We ran r²SCAN+U on a random mixed crystal of LuV0.875Ni0.125O3 [Pnma] and found that its volume is 10.9 Å³ per atom. We ran r²SCAN on monteponite (cadmium oxide) and found that its volume is 13.0 Å³ per atom. In experiments on it, the volume is 12.95 Å³/atom (diffraction). We ran r²SCAN+rVV10 on BaNi [R-3m] and found that its volume is 31.9 Å³ per atom. We ran r²SCAN on SrN2 [I4/mmm] and found that its volume is 15.4 Å³ per atom.